{"formula": "ordered Mg₀.₇₅Cd₀.₂₅Se", "sg": "P4̄3m", "case": "Sb substituting for Se, on 1 of 16 sublattice sites", "xc": "HSE06", "calculated largest energy gap near the Fermi level [eV]": 1.012, "calculated highest occupied to lowest unoccupied eigenvalue gap [eV]": 0.913, "net spin magnetisation per cell [μ_B]": 1, "maximum spin magnetic moment on a single atom [μ_B]": 0.324}
{"formula": "La₃SbO₇", "sg": "Cmcm", "xc": "PBEsol", "calculated largest energy gap near the Fermi level [eV]": 2.922, "calculated highest occupied to lowest unoccupied eigenvalue gap [eV]": 2.922}
{"formula": "BeNaP", "sg": "P6₃/mmc", "case": "neutral P-on-Be antisite, 54 atoms/cell", "xc": "HSE06", "calculated largest energy gap near the Fermi level [eV]": 1.503, "calculated highest occupied to lowest unoccupied eigenvalue gap [eV]": 0.000}
{"formula": "M-type TaLuO₄", "sg": "C2/c", "case": "La substituting for Lu, on 1 of 4 sublattice sites", "xc": "HSE06", "calculated largest energy gap near the Fermi level [eV]": 5.691, "calculated highest occupied to lowest unoccupied eigenvalue gap [eV]": 5.691}
{"formula": "SrCaNI", "sg": "P63mc", "case": "neutral Ca vacancy, 32-atom cell", "xc": "DD-RSH-CAM", "calculated largest energy gap near the Fermi level [eV]": 0.964, "calculated highest occupied to lowest unoccupied eigenvalue gap [eV]": 0.628, "net spin magnetisation per cell [μ_B]": 2, "maximum spin magnetic moment on a single atom [μ_B]": 0.679}
{"formula": "rhombohedral perovskite AlBiO₃", "case": "Y substituting for Bi, dopant: Y, 25%", "xc": "r2SCAN", "calculated largest energy gap near the Fermi level [eV]": 3.709, "calculated highest occupied to lowest unoccupied eigenvalue gap [eV]": 3.709}
{"formula": "ordered Cd₀.₂₅Zn₀.₇₅Se", "sg": "P4̄m2", "case": "Sb substituting for Zn (site 1 of 2), dopant: Sb, 8.33%", "xc": "HSE06", "calculated largest energy gap near the Fermi level [eV]": 0.811, "calculated highest occupied to lowest unoccupied eigenvalue gap [eV]": 0.000, "measured": "Cd0.25Zn0.75Se (alloy, F-43m): band gap = 2.46 eV (film, 15 K, photoluminescence)"}
{"formula": "Fe₂NaK₃O₈", "sg": "P3̄m1", "case": "Mn substituting for Fe, on 1 of 4 sublattice sites", "xc": "sX-LDA", "remark": "doubtful", "calculated largest energy gap near the Fermi level [eV]": 1.445}
{"formula": "CrFrSe₂", "sg": "R3m", "case": "P substituting for Se (site 1 of 2), on 1 of 14 sublattice sites", "xc": "MN12-SX", "remark": "doubtful", "calculated largest energy gap near the Fermi level [eV]": 0.733, "calculated highest occupied to lowest unoccupied eigenvalue gap [eV]": 0.733, "net spin magnetisation per cell [μ_B]": 20, "maximum spin magnetic moment on a single atom [μ_B]": 3.439}
{"formula": "Li₂Ba₂SbBi", "sg": "P6̄m2", "case": "Ni substituting for Li (next to 3 Bi), on 1 of 8 sublattice sites", "xc": "r2SCAN+rVV10", "remark": "doubtful: the run may have ended in a false, metastable or unconverged electronic or spin state", "calculated largest energy gap near the Fermi level [eV]": 0.389, "calculated highest occupied to lowest unoccupied eigenvalue gap [eV]": 0.000}
{"formula": "NiSeO₃", "sg": "Pnma", "xc": "HSE12", "remark": "not the ground state", "calculated largest energy gap near the Fermi level [eV]": 4.981, "calculated highest occupied to lowest unoccupied eigenvalue gap [eV]": 4.981, "maximum spin magnetic moment on a single atom [μ_B]": 1.794, "measured": "ordered moment = 2.11 μB (perovskite, for Ni, 2.3 K, neutron powder diffraction)"}
{"formula": "CdMgSeTe", "sg": "R3m", "case": "Zn substituting for Cd, dopant: Zn, 25%", "xc": "HSE06", "calculated largest energy gap near the Fermi level [eV]": 1.941, "calculated highest occupied to lowest unoccupied eigenvalue gap [eV]": 1.941}